DFT results

Zr3Ru2Ag2 [I4/mmm] was studied in r2SCAN meta-GGA, where its bulk modulus equals 136 GPa.
Within r2SCAN meta-GGA, GaZnRu2Sc4 (112) [P4/mmm] (remark: on (112), next to Ru and Sc) is found to have an energy of CH4's fragments side by side in r2SCAN of -1.06 eV.
lanthanum cobaltite [R-3c] (ion: O, by: vacancy, directions: 3) was studied in r²SCAN+U (on a learned potential's structures, which DFT didn't relax again where its forces were small, with any size correction from that potential's own relaxations) (remark: here with no correction for the supercell's size), where its migration barrier for O by vacancies in all three directions equals 0.12 eV.
HgAg3Pd4 [R-3m] was studied in r2SCAN meta-GGA, where its shear modulus equals 41 GPa and its Young's modulus equals 112 GPa.
In experiments on CuKTe (P63/mmc), the volume is 28.57 Å³/atom (diffraction). Within r²SCAN+rVV10, CuKTe [P6_3/mmc] is found to have a volume of 27.9 Å³/atom.
In experiments on Ta2O5 (β, orthorhombic), the formation enthalpy is -2047.3 kJ/mol. Ta2O5 [C2/m] was studied in r2SCAN meta-GGA, where its formation energy equals -3.05 eV/atom.
As measured, Sn2Pd (I41/acd) has a formation enthalpy of -150 kJ/mol, or -0.518 eV per atom (at 300 K, by direct drop calorimetry). Sn2Pd [Pm-3m] was studied in r2SCAN meta-GGA, where its formation energy equals -0.26 eV/atom.
Hf2ThSe6 [P-31m] was studied in r²SCAN+rVV10, where its density equals 7.02 g/cm³, its energy above competing phases equals 81 meV/atom and its cohesive energy equals 5.62 eV/atom.
As measured, ZnO (P63mc) has a formation enthalpy of -348.28 kJ/mol (298.15 K). zinc oxide [P6_3/m] was studied in HSE06 hybrid DFT, where its formation energy equals -1.47 eV/atom.
C at the N position in WSi2N4 [R3m] was studied in the study of a defect (r²SCAN+rVV10, against HSE06's band edges), where its defect's formation energy in mid-gap, under the growth that favours it equals 1.17 eV.
Within r2SCAN meta-GGA, V2AlB8 [C2/m] is found to have a density of 4.14 g/cm³, an energy above competing phases of 82 meV/atom, a cohesive energy of 6.04 eV/atom and a states at Fermi level of 0.19 per eV per atom.
Within r²SCAN+rVV10, the (001) surface of Cs3Li2CuTe3 [Cmme] is found to have a semilocal ionisation energy of 1.78 eV and a semilocal electron affinity of 0.22 eV.
Ga2InAsSe3 [Pmm2] was studied in r²SCAN+rVV10, where its volume equals 25.9 Å³/atom.
Within r2SCAN meta-GGA, vysotskite (PdS) [P42/m] is found to have a shear modulus of 36 GPa and a Young's modulus of 98 GPa.
Within r2SCAN meta-GGA, SnSc4CsO2Te2 (10-10) [P-3m1] is found to have a work function of 3.10 eV.
ordered RuTe0.25Se1.75 [R3] was studied in r²SCAN+rVV10, where its bulk modulus equals 149 GPa.